Computed values

* gillespite I (BaFeSi4O10): revTPSS bulk modulus K 83 GPa [measured: bulk modulus 62 GPa (gillespite I (tetragonal), single crystal, isothermal, static compression)]
* Li(H2SeO3)(HSeO3) in Pc: MS2 V/N 11 A^3/atom [measured: volume 10.77 Å³/atom (diffraction)]
* monoclinic bismuth manganite in C2/c: LAK unit cell dimension a 9.688 Å, length of lattice vector b 5.701 Å, lattice constant c 9.990 Å, angle β between lattice vectors a and c 110.70 ° [measured: a = 9.541, b = 5.613, c = 9.863 Å (polycrystal, 300 K, neutron powder diffraction, on the paper's own axes)]
* cubic mercury telluride in F-43m: HSEsol (remark: without LO-TO splitting) highest optical phonon frequency at Γ 113 1/cm [measured: HgTe (zinc blende, F-43m): highest zone-centre phonon 116 cm⁻¹ (film, 1.5 K, resonant Raman scattering)]
* β-sodium ferrite: HSE06+D3 calculated smallest direct gap 4.70 eV
* ReCl3 in R-3m: PET-OMat (a learned potential that was trained on PBE), at its own relaxed structure and not DFT's ΔH_f -0.7 eV/atom [measured: formation enthalpy -264 kJ/mol, or -0.684 eV/atom (298 K)]
* pyrite FeS2 in Pa-3: revPBE stiffness matrix element C33 377 GPa, stiffness matrix element C44 108 GPa, stiffness matrix element C66 108 GPa [measured: C44 105.2 GPa (pyrite, single crystal, 298 K)]
* orthorhombic Ag8SnSe6 in Pmn21: vdW-DF3-opt2 (remark: it relaxed far from the starting structure) unit cell dimension a 8.041 Å, length of lattice vector b 7.762 Å, lattice constant c 10.951 Å [measured: a = 11.07 Å (β', 298 K, on the paper's own axes)]
* TaCl3 in C2/m: revTPSS V/N 29 A^3/atom [measured: TaCl3 (Fd-3m): volume 41.17 Å³/atom (diffraction)]
* Ca3Cr2Si3O12 in Ia-3d: optB86b-vdW (remark: in its own antiferromagnetic order) magnetization M 0.0 Bohr magnetons per atom
* Ta in Im-3m: PBE+D3 stiffness matrix element C33 284 GPa, stiffness matrix element C44 82.2 GPa, stiffness matrix element C66 82.2 GPa [measured: C44 82.5 GPa (single crystal, 293 K, adiabatic)]
* monoclinic sodium trihydrogen selenite in P21/c: B3LYP ΔH_f -1.0 eV/atom [measured: formation enthalpy -1316.6 kJ/mol, or -1.1372 eV/atom (single crystal, 298.15 K, solution/reaction calorimetry)]
* calcite-type manganese carbonate: PBEsol unit cell dimension a 4.743 Å, lattice constant c 15.385 Å [measured: a = 4.74, c = 15.54 Å (rhodochrosite)]
* cubic Ca3Al2Si3O12 in Ia-3d: rev-vdW-DF2 longitudinal sound velocity 9.13 km s⁻¹, shear wave velocity 5.35 km s⁻¹, characteristic Debye temperature Θ 806 K [measured: longitudinal speed of sound 9.331 km/s (295 K, Voigt-Reuss-Hill average of measured elastic constants), transverse speed of sound 5.43 km/s (grossular (garnet)), Debye temperature 819 K (298 K, from elastic constants)]
* orthorhombic Al2SiO4(OH)2 in Pnma: vdW-DF3-opt2 V/N 8 A^3/atom
* orthorhombic barium orthosilicate, based on the r2SCAN crystal structure: DD-r2SCANH with spin-orbit coupling calculated energy band gap 8.0 eV
* half-Heusler HfPdSn in F-43m: OFR2 V/N 21 A^3/atom [measured: volume 20.83 Å³/atom (diffraction)]
* orthorhombic germanium selenide: PBE+D3 (remark: D3 may have made this false) V/N 24 A^3/atom [measured: volume 22.91 Å³/atom (diffraction)]
* monoclinic copper(II) fluoride in P21/c: PBE+D3 unit cell dimension a 3.386 Å, length of lattice vector b 4.584 Å, lattice constant c 5.346 Å, angle β between lattice vectors a and c 120.07 ° [measured: a = 3.294, b = 4.568, c = 5.358 Å (4.2 K, neutron powder diffraction, on the paper's own axes)]
* galena (lead sulfide) in Fm-3m, after r2SCAN+rVV10 structural relaxation: RPA ΔH_f -0.6 eV/atom [measured: formation enthalpy -100 kJ/mol (298 K)]
* rock salt europium telluride: HSE06 calculated energy band gap 1.5 eV [measured: band gap 2.0 eV]
* cubic lanthanum hexaboride in Pm-3m: PBE0 ΔH_f -0.6 eV/atom [measured: formation enthalpy -400 kJ/mol (cubic hexaboride)]
* YLF (YLF): r2SCAN effective isotropic shear modulus μ 33.6 GPa, isotropic modulus of elasticity E 89.5 GPa, isotropic Poisson ratio ν 0.329, stiffness matrix element C11 126 GPa, stiffness matrix element C12 57.2 GPa, stiffness matrix element C13 64.9 GPa [measured: shear modulus 32 GPa, Young's modulus 75 GPa (tetragonal, single crystal, 300 K), Poisson's ratio 0.32, C11 121 GPa (single crystal), C12 60.9 GPa (tetragonal, single crystal, 298 K), C13 52.6 GPa (single crystal)]
* TbN in Fm-3m: vdW-DF2 bulk modulus K 147 GPa [measured: bulk modulus 176 GPa (high-pressure X-ray powder diffraction to 43 GPa)]